Simulation summary

SnZnSeTe (P3m1, trigonal) by DFT (PBEsol) → mean atomic volume 31.2 Å^3/atom
wurtzite BeSe (P63mc) by PBE+D2 → arithmetic mean of the Voigt and Reuss shear moduli 56.41 GPa, Young's modulus (Voigt–Reuss–Hill average) 137.9 GPa, C11 163.2 GPa, C12 49.10 GPa, C13 32.08 GPa
PtCu3 (C2/m, monoclinic), -2.25% biaxial strain in the (100) plane, other dimensions held by MACE-MPA-0 (machine-learned potential) → elastic strain energy 16.84 meV per atom, average in-plane normal stress (+ tensile, − compressive) -9.867 GPa
CdI2-type iridium ditelluride, +0.75% biaxial strain in the (11-20) plane by rev-vdW-DF2 → computed band gap Eg 0.00 eV [expt.: unstrained IrTe2 (C2/m): band gap 0 eV (a metal, no gap)]
ordered In0.5Ga0.5S, two-dimensional structure, -1.5% biaxial strain in its plane by PBEsol+SOC (remark: doubtful) → conduction band minimum below the vacuum level 4.34 eV
orthorhombic silver difluoride, +1% biaxial strain in the (001) plane by r2SCAN+D3(BJ) → unit-cell parameter a 5.257 angstrom, length of lattice vector b 5.702 angstrom, lattice constant c 5.489 angstrom, crystallographic density Dx 5.889 g cm⁻³, average distance from each atom to its closest neighbor 2.087 angstrom, shortest Ag–X distance (X in the first shell) 2.087 angstrom [expt.: AgF2 (Pbca): a = 5.101, b = 5.568, c = 5.831 Å (diffraction, on the paper's own axes); unstrained AgF2 (Pbca): density 5.942 g/cm³ (293 K)]
ordered ZnSe0.75S0.25 (Pm-3m, cubic) by DFT (PBEsol) → mean atomic volume 17.7 Å^3/atom
ordered Hf0.25Zr0.25Ti0.5O2 (Cmm2, orthorhombic), +0.5% uniaxial strain along [100] by PET-MAD-S 1.6 (machine-learned potential) (remark: without LO-TO splitting) → highest phonon wavenumber at q = 0 (without LO–TO splitting) 791 cm⁻¹
ordered Ba0.75Sr0.25O (Pm-3m, cubic) by DFT-LDA → computed direct band gap 1.788 eV
Ti2HfMoC4 (P2/m), +1.2% uniaxial strain along [001] by DFT (PBE) → mean atomic volume 10.8 Å^3/atom
SrTiPt2Ga2 (Imm2) by DFT (PBE) → mean atomic volume 20.1 Å^3/atom
CdSc2O4 (Fd-3m) by DFT (PBE) (remark: doubtful: it includes the strain energy of another functional's geometry) → formation enthalpy -2.82 eV per atom
Sr3HfSn2O9 (P4/mmm, tetragonal) by r2SCAN meta-GGA → mean atomic volume 13.6 Å^3/atom
CoMnP (P-62m), started as Amm2 by DFT (PBE) → DOS near EF (about ±0.2 eV) 0.588 states/eV per atom, degree of spin polarisation around EF -18.15 %, maximum local spin moment 2.537 μ_B
Sr2BiNbO6 (P4/mmm) by MACE-MPA-0 (machine-learned potential) (remark: without LO-TO splitting) → highest phonon wavenumber at q = 0 (without LO–TO splitting) 681 cm⁻¹
BiSbSe3, two-dimensional structure, +1.2% biaxial strain in its plane by HSE06 hybrid DFT → computed band gap Eg 1.05 eV